AlBN2 (space group P3m1), +3% biaxial strain in the (0001) plane by r²SCAN → average volume per atom 8.6 Å³ per atom
Hf4AlN3 (space group P63/mmc), -1% biaxial strain in the (0001) plane by GGA-PBEsol → average volume per atom 13.2 Å³ per atom
Sc₄CdPb (space group #187) by PET-MAD-S 1.6 (machine-learned potential) → average volume per atom 23.1 Å³ per atom
CrTi₂HfN₄ (space group #47), +1% biaxial strain in the (001) plane by MACE-MPA-0 (machine-learned potential) → average volume per atom 10.0 Å³ per atom
Sr₃ZrTi₂O₉ (space group #123), +1% biaxial strain in the (110) plane by rigid-ion Morse (force field) → average volume per atom 13.1 Å³ per atom
cubic SrF2 (space group Fm-3m) by PET-OMat-S (machine-learned potential) → average volume per atom 16.8 Å³ per atom [measured: volume 15.54 Å³/atom (diffraction)]
Ca₂MgF₆ (space group #71) by SevenNet-0 (machine-learned potential) → average volume per atom 12.7 Å³ per atom
Sc₃V₃Tl₂C₂ (space group #115), +0.5% biaxial strain in the (110) plane by PET-OMat-S (machine-learned potential) → average volume per atom 16.3 Å³ per atom